| Compound | Symmetry | System | Theory | Result | measured |
|---|---|---|---|---|---|
| rhombohedral Mg4 Mn1 O5 | R-3m, No. 166 | - | Boltzmann equation in r2SCAN+U | average frequency-normalised phonon broadening at room temperature from r2SCAN+U Boltzmann transport calculations 1.35 % | - |
| Pt2Si | P63/mmc | - | r²SCAN | ρ_calc 15.46 g/cm^3; signed distance to the hull of all other phases (positive above) 330 meV/atom; cohesive energy of the solid 5.78 eV per atom; total density of states (TDOS) at EF 0.39 per eV per atom | Pt2Si (α, ZrH2 type, I4/mmm): density 15.196 g/cm³ (at 34 at.% Si, X-ray density) |
| Zn3Sb2Se6 | I-43m | - | r²SCAN | bulk elastic modulus 25 GPa | - |
| YPdSi2 | Cmcm | - | r2SCAN+rVV10, from the Fermi surface | mean intraband plasma frequency 4.09 eV | - |
| tetragonal Ag1 La1 Pb4 Se6 | I41/amd, No. 141 | - | r2SCAN+rVV10 | magnetization M 0.00 μ_B/atom | - |
| SrLaOs2Ir2Si4 | P4mm | - | r²SCAN | ρ_calc 10.32 g/cm^3; signed distance to the hull of all other phases (positive above) 98 meV/atom; cohesive energy of the solid 6.24 eV per atom; total density of states (TDOS) at EF 0.55 per eV per atom | - |
| monoclinic O4 Sb1 Ta1 | Cc, No. 9 | - | HSE06 | calculated min. direct gap 3.81 eV; calculated fundamental gap including spin–orbit effects 3.68 eV; ρ_calc 7.42 g/cm^3; signed distance to the hull of all other phases (positive above) -21 meV/atom | O4 Sb1 Ta1 (phase not stated): band gap 3.7 eV (powder); O4 Sb1 Ta1 (stibiotantalite, Pna21): density 7.53 g/cm³; O4 Sb1 Ta1 (Pna21): band gap 3.7 eV (powder, diffuse reflectance) |
| ThOI2 | P63/mmc | (0001) surface | r2SCAN+rVV10 | ionisation energy 6.07 eV | - |
| tetragonal Cs1 Cu2 O2 Tl1 | P-4, No. 81 | temperature: 300 | Boltzmann equation in PET-MAD, on a structure that the potential relaxed and DFT didn't | mean phonon thermal conductivity κph at room temperature from the Peierls-Boltzmann equation with a learned interatomic potential 0.39 W/(m·K); lattice thermal conductivity along the most conductive direction at room temperature from the Boltzmann transport equation with a machine-learned potential 0.40 W/(m·K); lowest directional lattice thermal conductivity at room temperature from the Boltzmann transport equation with a machine-learning interatomic potential 0.35 W/(m·K); lattice thermal conductivity anisotropy ratio κ_max/κ_min at room temperature (BTE, machine-learned potential) 1.13; average isotopically pure lattice thermal conductivity at room temperature (BTE, machine-learning potential) 0.39 W/(m·K); average fractional linewidth Γ/ω at room temperature from the phonon BTE with an ML potential 6.90 % | - |
| trigonal C1 N2 Na1 Ta2 | P-3m1, No. 164 | - | r²SCAN | spectral width of the hyperbolic region 0.50 eV; chroma C* 22; color coordinate L* 73; CIELAB a* -1; b* color value (+ yellow, − blue) 22; minimum ħω_p over polarizations 1.20 eV | - |
| orthorhombic Al2 Cd1 N4 Si1 | Pmn21, No. 31 | - | Slack's formula on r2SCAN+rVV10's elastic constants | Slack-model lattice thermal conductivity κL at room temperature 18.0 W/(m·K) | - |
| orthorhombic ordered Mg0.2Zn0.8O | Imm2, No. 44 | - | r²SCAN | bulk elastic modulus 144 GPa | - |